HSE06@PBE predicts that MgSn3O4 (Amm2) has a computed bandgap of 1.56 eV. DFT (r2SCAN) predicts that ordered Hf0.5Zr0.5GeO4 (I-4) has a computed bandgap of 4.72 eV. DFT (LDA) gives vacancy-ordered double perovskite Cs2TeI6 a computed bandgap of 0.98 eV. When it is measured, the optical gap is 1.52 eV (optical). PBE0 gives Hf2ZrSe6 (P-3m1) (-1.2% biaxial strain in the (0001) plane) a computed bandgap of 1.32 eV.